At the DFT-LDA level, AlB2InN4 in P3m1 shows a hole mass (harmonic mean over directions) of 0.648 m_e, a shear modulus (Hill average) of 91.96 GPa, a Young's modulus (Hill average) of 243.7 GPa, an elastic constant C11 of 320.6 GPa and an elastic constant C12 of 184.8 GPa.
At the r2SCAN+D3(BJ) level, nitrogen in C2/c (2 GPa) shows a volume of 16 Å³/atom.
According to PET-OMAD-S (machine-learned potential), magnesium pyrovanadate in P-1 (under biaxial strain of -1.5% in the (001) plane) has a volume of 12 Å³/atom. In experiments on unstrained Mg2V2O7 (P-1), the volume is 12.13 Å³/atom (diffraction).
At the r2SCAN+D3(BJ) level, 4Hb-tantalum diselenide in P63/mmc (-0.8% strain applied along the [11-20] axis) shows a lattice constant c of 25.25 Å, a density of 8.605 g/cm³, a mean distance to the nearest neighbour of 2.588 Å, a shortest distance from Se to its first shell of neighbours of 2.585 Å, a longest distance from Se to its first shell of neighbours of 2.598 Å and a mean transverse strain of 0.158 %. Experiment gives unstrained TaSe2 (4Hb, P63/mmc) a = 3.46, c = 25.188 Å. Experiment gives unstrained TaSe2 (α) a density of 8.6 g/cm³.